BaAl2B2O7 (R32): theory against experiment

### Lattice constant a
| source | value | notes |
|---|---|---|
| PBE | 5.043 Å | calculated |
| r2SCAN | 5.027 Å | calculated |
| PBEsol | 5.011 Å | calculated |
| measured | 5.001 Å | - |

### Electronic dielectric constant
| source | value | notes |
|---|---|---|
| r2SCAN shifted to the HSE06 gap | 2.37 | calculated |
| PBEsol | 2.54 | calculated |
| r2SCAN+D3(BJ) | 2.411 | calculated |
| r2SCAN0 | 2.3 | calculated |
| PBE | 2.498 | calculated |
| HSE06 | 2.34 | calculated |
| r2SCAN | 2.4 | calculated |
| measured | 2.3 | along c, square of the refractive index at the longest measured wavelength |
| measured | 2.46 | in the basal plane, square of the refractive index at the longest measured wavelength |

### Band gap
| source | value | notes |
|---|---|---|
| GW (G₀W₀@r2SCAN) | 8.01 eV | calculated |
| DD-r2SCANH with spin-orbit coupling | 8.83 eV | calculated |
| PBEsol | 4.72 eV | calculated |
| r2SCAN0 | 7.45 eV | calculated |
| OFR2 | 2.49 eV | calculated |
| r2SCAN | 5.27 eV | calculated |
| optB88-vdW | 4.58 eV | calculated |
| PBE0@PBE | 7.21 eV | calculated |
| HSE06 | 6.39 eV | calculated |
| rev-vdW-DF2 | 4.48 eV | calculated |
| PBE | 4.68 eV | calculated |
| AM05 | 4.96 eV | calculated |
| r2SCAN+D3(BJ) | 5.28 eV | calculated |
| LDA | 4.56 eV | calculated |
| measured | 6.19 eV | optical gap |

### Lattice constant c
| source | value | notes |
|---|---|---|
| PBE | 24.89 Å | calculated |
| PBEsol | 24.54 Å | calculated |
| r2SCAN | 24.47 Å | calculated |
| measured | 24.387 Å | single crystal |
| measured | 24.378 Å | - |